Task: estimate the PBE result for Li2MnFeO4 [No. 3] ((001) in-plane biaxial strain of -1.5%, no out-of-plane cell relaxation).
Answer: net moment 0.00 μB/atom

Task: estimate the r2SCAN result for B2 lanthanum monotelluride.
Answer: volume 30.7 Å³/atom
Experiment gives LaTe (Fm-3m) a volume of 33.22 Å³/atom (diffraction).

Q: What does PBEsol give for Si2GeSn [No. 115] (+1% isotropic strain within the (001) plane)?
A: The strain normal to the (001) plane is -0.832 %.

Q: What does PBEsol give for ZrSeO4 [P2/m] (at 7.5 GPa)?
A: The lattice constant a is 4.722 Å, the lattice constant b is 3.164 Å, the lattice constant c is 4.698 Å, the density is 5.542 g/cm³, the mean distance to the nearest neighbour is 2.013 Å and the mean distance from the Zr site to its 6 nearest neighbours is 2.064 Å.

Q: What does GFN1-xTB (tight binding) give for B3N2P [No. 44] (-0.8% strain applied along the [100] axis)?
A: The calculated band gap is 3.07 eV.

Q: What does r²SCAN+rVV10 give for a 2D sheet of CoCl2 (cobalt(II) chloride)?
A: The electron affinity is 5.34 eV.

Q: What does PBE give for W3NbGeSi7 [No. 107]?
A: The calculated band gap is 0.00 eV.

Q: What does LDA give for TiSn2SSe5 [No. 156]?
A: The shear modulus (Hill average) is 22.92 GPa, the Young's modulus (Hill average) is 57.88 GPa, the elastic constant C11 is 123.4 GPa, the elastic constant C12 is 32.79 GPa, the elastic constant C13 is 20.49 GPa and the elastic constant C33 is 37.14 GPa.